{"compound": "epsilon-gallium(II) selenide", "system": "two-dimensional crystal, 2 layers", "method": "HSE06@PBE", "calculated E_g^dir [eV]": 2.274, "expt.": "bulk GaSe (2H epsilon layered hexagonal, P-6m2): smallest direct gap 2.02 eV (300 K, optical absorption)"}
{"compound": "NaLiY2Se4", "space_group": "C2/m", "system": "(010) surface, 6.1 Å film", "method": "HSE06@PBE", "calculated E_g^dir [eV]": 2.295}